Calculated properties

When the (211) face of BeOs2 (space group I4/mcm, no. 140) is calculated with PBE, the surface energy γ is 2.77 J/m2.
When Hf2NaPd2 (space group I4/mmm, no. 139) (spin-restricted) is calculated with r2SCAN, the volume is 20.0 Å³/atom.
When a neutral vacancy on the Zn sublattice in KLiO2Zn (space group C2/m, no. 12) is calculated with r2SCAN, the vacancy-induced change in total magnetic moment is 1.95 μB.
When Si: silicon with 1 F and 2 Si added, structure 3f3d3e is calculated with PBEsol, the ΔE vs. initial structure is -0.36 eV.
We ran RPBE on the (201) face of Cu2InLa2 (space group P4/mbm, no. 127) and found that its DFT (RPBE) adsorption energy for O* is -2.03 eV, its ΔE_CH3* (RPBE) is 0.48 eV and its RPBE adsorption energy difference ΔE_O − ΔE_CH3 is -2.51 eV.
When BaBeLa2O5 (space group I4/mcm, no. 140) is calculated with r2SCAN, the volume is 14.0 Å³/atom. When BaBeLa2O5 (P21/c) is measured, the volume is 14.01 Å³/atom (diffraction).
We ran r²SCAN on GaAs–AlAs alloy (40% AlAs) doped with Be to 10^19 cm⁻³ and grown at 650 °C at anion share 0.7 and found that its log10 of the free hole concentration p in cm⁻³ is 19.00, its acceptor ionisation energy is 0.0352 eV and its dopant supersaturation is -0.427 eV.
We ran r2SCAN on CaHo2Ni2 (space group C2/m, no. 12) (remark: 4f moments left out) and found that its magnetization M is 0.00 Bohr magnetons per atom.
When wolframite-type O4ScTa (space group P2/c, no. 13) is calculated with r²SCAN (on a learned potential's structures, which DFT didn't relax again where its forces were small, with any size correction from that potential's own relaxations), the 3D percolation barrier for interstitial Li migration is 2.14 eV.
We ran r²SCAN+rVV10 on Cs2H4Zn (space group P-3m1, no. 164) and found that its magnetization M is 0.00 Bohr magnetons per atom.
When KIO3 (space group P213) is calculated with r²SCAN+rVV10, the volume is 19.1 Å³/atom. Experimentally, KIO3 (P1) has a volume of 17.76 Å³/atom (diffraction).
We ran PBE (216 sites) on the NV⁻ center in diamond with Ge at the cap site under (−1.48, +0.27, +0.37)% strain and found that its ZFS parameter D is 2231 MHz.
When LiNOTi (space group P-3m1, no. 164) is calculated with HSE06, the calculated bandgap is 3.01 eV.
We ran r²SCAN+rVV10 on AlBBe (space group F-43m, no. 216) and found that its magnetization M is 0.00 Bohr magnetons per atom.
When the −2.4%-strained GaN channel containing indium in plane 4, under an 11 ML aluminum nitride barrier capped with NbC is calculated with PBE (remark: planes in order from the GaN), the sheet electron density is 20.0 10¹²/cm², the average potential barrier height is 2.12 eV, the buckling of the flattest nitride plane is 0.61 Å, the two-dimensional electron gas (2DEG) depth is 8.20 Å and the energy splitting between quantized subbands is 1.19 eV.
When Au3O6Sr2Ta (space group P6322, no. 182) is calculated with r2SCAN, the magnetization M is 0.00 Bohr magnetons per atom.
When 4H-SiC, doped with 10^19.25 cm⁻³ Al, grown at 1400 °C with anion share 1 is calculated with r²SCAN (remark: in holes, at the solubility limit), the log10 doping limit (cm⁻³) is 19.06.
When zinc-doped GaP with a dopant concentration of 10^17 cm⁻³, annealed at 475 °C after growth at 500 °C, an anion share of 0.5 and a hydrogen partial pressure of 10^−1 bar is calculated with HSE (33% exact exchange) defect energies in mass action, the log10 of the free hole concentration p in cm⁻³ is 16.97 and the dopant supersaturation is -0.238 eV.
When CdTe doped to 10^17.4 cm⁻³ with arsenic and grown at 420 °C with the anion chemical potential a fraction 0.2 of the way from the anion-poor to the anion-rich limit is calculated with HSE (33% exact exchange) defect energies in mass action (remark: in holes, at the solubility limit), the log10 doping limit (cm⁻³) is 17.02.
When Cl3Tl (space group Pnnm, no. 58) is calculated with r²SCAN+rVV10, the magnetization M is 0.00 Bohr magnetons per atom.
When the (001) face of GeIrRb (space group P4/nmm, no. 129) is calculated with PBE, the surface energy γ is 0.05 J/m2.
We ran HSE (33% exact exchange) defect energies in mass action on GaAs doped to 10^18.85 cm⁻³ with beryllium and grown at 900 °C with the anion chemical potential a fraction 0.54 of the way from the anion-poor to the anion-rich limit and found that its log10 of the free hole concentration p in cm⁻³ is 18.85, its log₁₀(compensating charge density/cm⁻³) is 14.15 and its dopant supersaturation is -0.655 eV.
When LuPd2Y (space group Fm-3m, no. 225) is calculated with r2SCAN, the E_f is -0.91 eV/atom.
We ran r2SCAN on an O self-interstitial in Ba3Gd2La2O9 (space group R3, no. 146) and found that its binding energy (BE) of one additional O atom is 0.29 eV, its relaxation volume of one O interstitial is 4.9 Å3 and its ΔM_tot of the cell on adding one O atom is 0.00 μB.